- IrTiGe (#62): HSE06 calculated band gap Eg 0.00 eV; vs measured: band gap 0 eV (a metal, no gap)
- AlSc5Mg4 (#123), (110) facet, 7.4 Å thick: MACE-MPA-0 (machine-learned potential) surface energy 1.04 J m-2
- HgCd2Mg2S5 (#8), (010) facet, 4.1 Å thick: HISS (remark: doubtful: it includes the strain energy of another functional's geometry) surface energy 0.41 J m-2
- pyrite-type SiN2, tungsten substitutional on silicon, site fraction 1/16: HSE06 calculated widest gap in the density of states around EF 2.330 eV, calculated highest occupied to lowest unoccupied eigenvalue gap 1.724 eV, net spin magnetisation per cell 2 μB, highest spin moment of any atom 1.086 μB
- Ga6Ge5 (#167), lead substitutional on gallium, site fraction 1/36: N12 (remark: doubtful: it includes the strain energy of another functional's geometry) ΔE_sub 1.09 eV
- AlCr4Te8 (#216): MACE-MPA-0 (machine-learned potential) bulk modulus K 35 GPa
- Ir2Co (C2/m): r2SCAN shortest interatomic contact 2.570 Å
- CuKSe (#194), neutral antisite copper on the selenium sublattice, 24-atom simulation cell: AM05 calculated highest occupied to lowest unoccupied eigenvalue gap 0.000 eV
- WMoV12 (#2): LDA calculated band gap Eg 0.00 eV
- Rh3LaMg9 (#2), neutral magnesium vacancy (next to 1 La, 6 Mg and 3 Rh), 26-atom simulation cell: rev-vdW-DF2 density of states within about 0.4 eV of the Fermi energy 0.528 states/eV per atom
- NbRb2SeCl5 (#107): PBEsol calculated widest gap in the density of states around EF 1.399 eV, calculated highest occupied to lowest unoccupied eigenvalue gap 1.399 eV
- PtCuSb (#216), (110) facet, 12.9 Å thick: r²SCAN+SOC work function Φ 4.82 eV
- orthorhombic perovskite CoLuO3: CHGNet 0.3.0 (machine-learned potential) atomic volume 10.7 Å³ per atom; vs measured: volume 10.01 Å³/atom (diffraction)
- Sn2GeN4 (#74): PET-MAD-S 1.6 (machine-learned potential) ΔEf 0.07 eV per atom
- Zr2TiGeO8 (C222), Nb substituting for Ti, 1 in 4: r2SCAN ΔE_sub 2.04 eV
- reidite (ZrSiO4), boron substitutional on silicon, site fraction 1/10: optB88-vdW net spin magnetisation per cell 1 μB, highest spin moment of any atom 0.185 μB